1. sanmartinite (WZnO4), at 5 GPa: HSE volume 10.8 A^3/atom; vs expt.: WZnO4 (P2/c) at ambient pressure: volume 11.03 Å³/atom (diffraction)
2. Au3Li3Mn2 [Pmmm, #47]: GGA-PBEsol (remark: not the ground state) E_f -0.13 eV/atom
3. Pd5Fe3 [P4/mmm, #123]: PET-OMat-S (machine-learned potential) G_Hill 63.49 GPa, E_Hill 165.2 GPa, C11 241.4 GPa, C12 55.40 GPa, C13 113.1 GPa, C33 200.4 GPa
4. Fe3GeO4 [I-42m, #121], on the lattice of Cu3GeO4: HSE total magnetic moment per atom 1.31 μ_B/atom
5. Al8Mo [I4/mmm, #139]: GGA-PBEsol (remark: without LO-TO splitting) highest optical phonon frequency at Γ 331 cm^-1
6. SnMoSe4 [Cm], at 2 GPa: HSE density of states N(E) averaged over approximately EF ± 0.2 eV 0.271 states/eV per atom
7. Ni3Al [Cmmm]: RPA@PBEsol (remark: doubtful: it includes the strain energy of another functional's geometry) E_f -0.29 eV/atom; vs expt.: Ni3Al (Cu3Au type, Pm-3m): formation enthalpy -37.6 kcal/mol
8. Ru3Rh2Co2 [R-3m]: MACE-MPA-0 (machine-learned potential) lowest zone-centre optic mode frequency (negative when imaginary) 59.00 cm^-1
9. CaY2TiP4 [P2/m]: MACE-MPA-0 (machine-learned potential) G_Hill 51.19 GPa, E_Hill 126.9 GPa, Poisson's ratio (Hill) 0.240, longitudinal sound speed in the polycrystalline material 6.243 km/s, polycrystalline transverse sound velocity 3.653 km/s, Debye characteristic temperature from elastic data 436.5 K
10. Ba2KO6I [R-3, #148]: HSE calculated direct gap Eg,dir 5.202 eV, median photon energy hν for optical transitions 11.77 eV
11. Ni4Rh3PdAs2P2 [Amm2, #38]: SevenNet-l3i5 (machine-learned potential) total energy with respect to the I4mm-ordered phase -8.151 meV/atom
12. CdPt4U [F-43m, #216]: PET-OMat-S (machine-learned potential) (remark: not the ground state) K0 167 GPa